Calculated properties

PBEsol run on In5GaAs2Sb4 in Cm, monoclinic, biaxially strained by +1% in the (010) plane finished: volume per atom = 31.8 Å³/atom
vdW-DF3-opt2 run on K4CdAs2 in R-3m finished: volume per atom = 37.2 Å³/atom; vs experiment: volume 38.42 Å³/atom (diffraction)
BEEF-vdW run on SnZnTe2 in P3m1, trigonal finished: volume per atom = 37.2 Å³/atom
r2SCAN run on Li3SbS3 (lithium thioantimonate(III)) in R-3, rhombohedral, biaxially strained by -1% in the (0001) plane finished: hole effective mass (harmonic mean over directions) = 0.796 m0, E_strained − E_unstrained = 1.033 meV/atom, average in-plane stress (tensile positive) = -0.722 GPa
MACE-MPA-0+D3(BJ) (machine-learned potential) run on Bi3SbS2Te4 in R3m, rhombohedral, (0001) biaxial strain, ε∥ = -3.6%, ε⊥ = 0 finished: E_strained − E_unstrained = 25.98 meV/atom, average in-plane stress (tensile positive) = -4.108 GPa
PBEsol run on MgPbSSe in R3m, rhombohedral (remark: without LO-TO splitting) finished: highest-frequency Γ mode without LO–TO splitting = 232 cm-1
B3PW91 run on BaMg2P2 in I4/mmm, tetragonal finished: calculated lowest direct band-gap energy E_dir = 2.423 eV
r²SCAN+D3(BJ) run on Zr3VC3N in R3m, rhombohedral finished: volume per atom = 11.6 Å³/atom
PBEsol run on Pd2Ge in P4/nmm finished: volume per atom = 15.2 Å³/atom
HSE06 run on TaV2N3 in R32, rhombohedral finished: calculated band gap Eg = 0.00 eV
WC run on Mg2Pb3SnS6 in P3m1 finished: calculated band gap Eg = 0.00 eV
optB86b-vdW run on NbSn2Te3SSe2 in Cm, monoclinic finished: density of electronic states g(E) within roughly 0.2 eV on either side of the Fermi level = 0.333 states/eV per atom
HSE06 run on Pd2TeSe3 in Pc, monoclinic, biaxially strained by +1.5% in the (010) plane finished: density of electronic states g(E) within roughly 0.4 eV on either side of the Fermi level = 0.443 states/eV per atom
rVV10 run on C4F12O5Sb2 in C2/c, monoclinic, at 1 gigapascals (remark: without LO-TO splitting) finished: highest-frequency Γ mode without LO–TO splitting = 1577 cm-1
HSE06+D3(BJ) run on HfSn2S6 in P-31m, trigonal finished: calculated lowest direct band-gap energy E_dir = 1.758 eV
PBEsol+DMFT run on Heusler-type trimanganese silicide finished: maximum dynamically screened moment of a d shell in the paramagnetic state = 2.222 μ_B, maximum short-time (τ = 0) d-shell moment = 2.698 μ_B
SG4 run on Zr6AgAu in Pm-3, cubic finished: formation energy from the elements = -0.22 eV atom⁻¹
PET-MAD-S 1.6 (machine-learned potential) run on Hf7AlN2 in Fm-3m, cubic finished: longitudinal wave velocity of the polycrystalline aggregate = 4.456 km s⁻¹, transverse acoustic velocity vT in polycrystalline form = 2.548 km s⁻¹, Debye temperature ΘD from the average sound velocity = 324.4 K
r2SCAN run on Mg2Cd5Se7 in R3m, rhombohedral finished: calculated band gap Eg = 1.41 eV
r2SCAN run on LuAu2 in P6/mmm, hexagonal, +3.6% strain along the [0001] axis, no transverse cell relaxation finished: avg. NN distance rNN = 2.853 Å, minimum distance from Au to its nearest neighbors = 2.689 Å, distance from Au to its farthest first-shell neighbor = 2.689 Å
r2SCAN run on TiZrO4 in C2/m, monoclinic, -3% uniaxial strain parallel to [001] finished: onset energy of strong light absorption (abs. coeff. 10/μm) = 3.826 eV, power reflection coefficient at 589 nm = 15.51 %, refractive index at 589 nm = 2.299, optical extinction coefficient at a wavelength of 589 nm = 0.000, refractive index at 193 nm = 2.264, optical extinction coefficient at a wavelength of 193 nm = 1.150; vs experiment: TiZrO4 (Pbcn): refractive index 2.2 (film, at 500 nm)
HSE06 run on Cu2SiSeS2 in Cc, monoclinic finished: calculated lowest direct band-gap energy E_dir = 2.046 eV, hole effective mass (harmonic mean over directions) = 0.603 m0
GFN1-xTB (tight binding) run on PtTi7 in Fm-3m, cubic finished: longitudinal wave velocity of the polycrystalline aggregate = 6.102 km s⁻¹, transverse acoustic velocity vT in polycrystalline form = 3.081 km s⁻¹, Debye temperature ΘD from the average sound velocity = 394.9 K
r2SCAN run on CaRuCuSi2 in C2, monoclinic finished: theoretical density = 5.255 g cm⁻³, avg. NN distance rNN = 2.507 Å, lattice constant a = 5.828 Å, cell length b = 17.07 Å, cell length c = 5.762 Å, β (conventional cell) = 120.3 deg
BEEF-vdW run on Ir3PdCu2 in P4mm finished: volume per atom = 14.1 Å³/atom
r²SCAN+rVV10 run on hcp elemental silicon finished: theoretical density = 3.421 g cm⁻³, avg. NN distance rNN = 2.617 Å, lattice constant a = 2.617 Å, cell length c = 4.596 Å, shortest Si nearest-neighbor distance = 2.617 Å; vs experiment: Si (Si-IV (2H, hexagonal diamond, lonsdaleite), P63/mmc): c = 6.34 Å (film, epitaxial on wurtzite GaP, X-ray diffraction); Si (phase not stated): density 2.33 g/cm³ (p+ diffused layer)
HSE06 run on CTe2 in P42/mnm, at 3 GPa finished: calculated band gap Eg = 0.52 eV
HSEsol run on Zn4SnTe4Se in Cm, monoclinic finished: calculated lowest direct band-gap energy E_dir = 1.850 eV
HSE06+D3 run on C4H12F4O2Se2Sn2 in P-1, triclinic (remark: doubtful: the cell may not be fully relaxed) finished: hole effective mass (harmonic mean over directions) = 2.313 m0
PBEsol run on SrZrO3 (strontium zirconium trioxide) in Pnma, orthorhombic, biaxially strained by +2% in the (100) plane (remark: doubtful) finished: hole effective mass (harmonic mean over directions) = 0.888 m0
r²SCAN+D3(BJ) run on V2Pt3S3Se7 in P3m1, trigonal finished: volume per atom = 19.9 Å³/atom
r2SCAN run on La2GaTe in R-3m finished: volume per atom = 33.0 Å³/atom